Computed values

Al5GaAs2Sb4 in C2, neutral Sb vacancy (next to 3 Al and 1 Ga), 36-atom cell, from the pure elements by LDA → defect formation enthalpy ΔH_f 3.04 eV
Ga3ScAl2N6 in P31m, (10-10) surface, 9.7 Å film by PBEsol → ionization potential (IP) 5.99 eV
GeSi2C2Sn(11-20) slab in P3m1, 7.0 Å film by PBEsol → density of states N(E) averaged over approximately E_F ± 0.2 eV 0.417 states/eV per atom
Hf3CN2 in Immm by PBE → average volume per atom 12.0 Å3/atom
In2Al2As2PSb in Amm2 by PBEsol → average volume per atom 26.2 Å3/atom
ZnPtAs2 (zinc platinum arsenide) in R3m, (11-20) facet, 6.1 Å film by PBE → density of states N(E) averaged over approximately E_F ± 0.2 eV 0.471 states/eV per atom
rhombohedral LaAlO3 in R-3c by WC → E_f -3.51 eV/atom [lab value: formation enthalpy -1801.6 kJ/mol (perovskite, 298 K)]
VS2 (vanadium(IV) sulfide), substitutional Hf on the vanadium site (Hf_V) in a sheet, 1 in 12 by PBEsol → lattice parameter a 3.168 Å, vertical height h between the lowest and highest atoms 2.950 Å, ⟨d_NN⟩ (dopant site, 6-fold coordination) 2.464 Å, relative variation of the area per atom 2.832 %
NaCl-type silver monochloride(110) slab, 15.4 Å film by HSE06 → CBM depth below vacuum 4.05 eV [lab value: AgCl (Fm-3m): electron affinity 3 eV]
GaS (gallium monosulfide) in P63mc, two-dimensional structure, 2 layers by PBE0@PBE → CBM depth below vacuum 3.34 eV
AuCuSn2 intermetallic in P-3m1 by PBEsol → bulk modulus B 94 GPa
ZrTiN2 (zirconium titanium nitride) in R-3m, neutral N-site vacancy (V_N), 28-atom cell, from the pure elements by PET-MAD-S 1.6 (machine-learned potential) → defect formation enthalpy ΔH_f 2.76 eV
ilmenite-type magnesium metasilicate(10-11) slab, 7.9 Å film by PBEsol → theoretical smallest valence-to-conduction band gap at the same k-point 3.168 eV [lab value: bulk MgSiO3 (enstatite, Pbca): band gap 8.8 eV (300 K, normal-incidence specular reflectance)]
thortveitite-type magnesium diarsenate(110) slab, 5.1 Å film by PBE (remark: doubtful: it includes the strain energy of another functional's geometry) → γ_surf 0.49 J m-2
antifluorite dimagnesium germanide(111) slab in Fm-3m, 14.8 Å film by PBEsol+D3(BJ) → theoretical smallest valence-to-conduction band gap at the same k-point 1.011 eV [lab value: bulk Mg2Ge (Fm-3m): smallest direct gap 1.64 eV]
ZrTiGe2Si2 in F222, (110) surface, 6.5 Å film by LDA (remark: doubtful: it includes the strain energy of another functional's geometry) → γ_surf 1.96 J m-2
HfZrTi2O8 in Pmmm by PBE → average nearest-neighbor distance around Zr (CN = 6) 2.078 Å
AlB2-type yttrium diboride, substitutional Cl on the B site (Cl_B), under -1% of biaxial strain in the (0001) plane, 1 in 16 by LDA (remark: doubtful: it includes the strain energy of another functional's geometry) → substitutional energy 0.16 eV
NaCuHf2Se5 (sodium copper hafnium selenide) in Cmcm by PBE → E_f -1.17 eV/atom
VSSe in P63mc, two-dimensional structure, 3 layers by PW91 → density of states N(E) averaged over approximately E_F ± 0.2 eV 0.806 states/eV per atom
InBiSb6Te12 in Pm by rev-vdW-DF2 → E_f -0.15 eV/atom
1T-lithium titanium disulfide(10-10) slab, 8.8 Å film by PET-OMat-S (machine-learned potential) → γ_surf 0.52 J m-2
NaCl-type yttrium(III) phosphide by r2SCAN → lattice parameter a 5.683 Å [lab value: a = 5.661 Å (X-ray diffraction)]
Cd5BeS3Se3 in P3m1 by LDA → theoretical largest energy gap near the Fermi level 0.401 eV, theoretical occupied-unoccupied gap 0.401 eV